Calculated properties

formula; space group; case; observed; method; remark; result
Cu4 Pt1 Ti5; P4/mmm; -; -; r²SCAN; -; volume 15 Å³ per atom
Co1 Mo2 W1; R-3m; -; -; AM05; -; "density of states within about 0.2 eV of the Fermi level 1.017 states/eV per atom; mean Fermi velocity 4.076 10⁵ m/s; spin polarisation near the Fermi level -14.01 %; largest spin moment on one atom 0.992 μB"
Ba2 O6 Ru1 Sr1; Fm-3m; -; -; r²SCAN; -; calculated band gap 0.0 eV
NbP2; C2/m; +3% biaxial strain in the (001) plane; -; r²SCAN; -; calculated band gap 0.0 eV
Co5 Mo1 Pt1 Ta1; Amm2; -; -; PBEsol+DMFT; -; "largest lasting moment of a d shell in the paramagnet 0.303 μB; largest instantaneous moment of a d shell 1.776 μB; mass enhancement of the quasiparticles 1.550"
Co1 Fe3 Ni1 Pd1; P3m1; -; -; LDA; -; "density of states within about 0.2 eV of the Fermi level 0.950 states/eV per atom; spin polarisation near the Fermi level -23.72 %; largest spin moment on one atom 2.580 μB; magnetocrystalline anisotropy (positive for an easy axis) 0.010 meV/atom; magnetocrystalline anisotropy per volume (positive for an easy axis) 0.146 MJ/m³; orbital moment of the most magnetic element 0.059 μB"
In2 Rh2 Sn1; P-3m1; -; -; HSE06; -; "elastic constant C33 225.7 GPa; elastic constant C44 57.53 GPa; Poisson's ratio (Hill average) 0.320; longitudinal speed of sound in a polycrystal 4.684 km/s; transverse speed of sound in a polycrystal 2.412 km/s; elastic Debye temperature 301.4 K"
Ag1 As4 Au1 Li2; P1; -; -; PET-MAD-S 1.6 (machine-learned potential); -; bulk modulus 39 GPa
C10H6S2; P-1; -; volume = 11.80 Å³/atom (298 K, diffraction); r2SCAN+D3(BJ); -; volume 11 Å³ per atom
PdSBr; C2/m; -1.5% biaxial strain in the (001) plane; -; HSE06; -; calculated band gap 1.4 eV
C6H12N2O8; P-1; at 6 GPa; -; HSE06+D3; doubtful; mean electron mass 3.23 electron masses
Au2 Cl1 I5 Na4; C2/m; -; -; HSE12; -; calculated smallest direct gap 2.616 eV
Co1 Cu2 Ir1 Pt2; C2/m; -; -; r²SCAN; -; "density of states within about 0.2 eV of the Fermi level 0.638 states/eV per atom; spin polarisation near the Fermi level -41.14 %; largest spin moment on one atom 2.138 μB"
Bi2 Mg1 Sn1; I-42d; at 1.5 GPa; -; PET-OMAD-S (machine-learned potential); -; volume 36 Å³ per atom
TaNbW2; Fm-3m; -; -; HSEsol; -; "density of states within about 0.2 eV of the Fermi level 0.625 states/eV per atom; mean Fermi velocity 7.895 10⁵ m/s"
Nb1 O9 Sr4 Ta1; P3c1; -; -; GGA-PBEsol; -; volume 15 Å³ per atom